DFT results

According to HISS, ordered HfIn0.5Ga0.5 (space group P4/mmm, No. 123) (remark: doubtful) has an average Fermi velocity of 6.400 10⁵ m/s.
According to r2SCAN, PbGe (space group P3m1) has a lowest optical phonon frequency at Γ (imaginary shown as negative) of 22.70 1/cm.
At the r2SCAN level, Sr3TaVO8 (space group R3m, No. 160) (on the lattice of Sr3VAsO8) shows a nearest-neighbor distance averaged over all atoms of 1.922 Å and a mean distance d_avg of the 4 nearest atoms from the Ta site of 1.825 Å.
At the HSE06 level, beta-BaHfP2O8 (+1.5% biaxial strain in the (0001) plane) shows a calculated minimum direct energy gap of 6.138 eV.
According to MACE-MPA-0 (machine-learned potential), CrNi2Ag (space group P4/mmm, No. 123) has a lowest optical phonon frequency at Γ (imaginary shown as negative) of 92.03 1/cm.
At the r²SCAN+D4 level, ordered CsCuClI0.5Br0.5 (space group Amm2, No. 38) shows an average electron effective mass of 0.33 m0.
At the HSE06 level, Sr2RuAlO6 (space group Fm-3m, No. 225) (+1.5% biaxial strain in the (001) plane, other dimensions held) (remark: not the ground state) shows a nearest-neighbor distance averaged over all atoms of 2.090 Å, a shortest Al–neighbor distance in the first coordination shell of 1.902 Å and a longest Al–neighbour distance in the first coordination sphere of 1.946 Å.
At the PBEsol level, delafossite copper aluminum oxide (space group R-3m, No. 166) (-2% uniaxial strain along [0001]) shows an atomic volume of 9.8 Å³ per atom. In experiments on unstrained CuAlO2 (R-3m), the volume is 10.04 Å³/atom (diffraction).
At the PBEsol level, CdHfO3 (cadmium hafnate) (space group R-3, No. 148) (on the lattice of MgHfO3) shows a lowest optical phonon frequency at Γ (imaginary shown as negative) of 113.5 1/cm, an average ε∞ of 4.759, an orientationally averaged refractive index in the long-wavelength limit of 2.181 and an optical birefringence (extraordinary minus ordinary) of -0.109.
According to PBEsol, BaLaNi2Ru2Ge4 (space group C222) has a heat of formation of -0.54 eV/atom.
At the r²SCAN+rVV10 level, ordered W0.75Mo0.25SO (space group Pm, No. 6) (-3% uniaxial strain along [100], other dimensions held) shows a calculated minimum direct energy gap of 1.329 eV.
According to PET-OMat-S (machine-learned potential), Nb4GaGeC2 (space group P-6m2, No. 187) has an atomic volume of 14.7 Å³ per atom.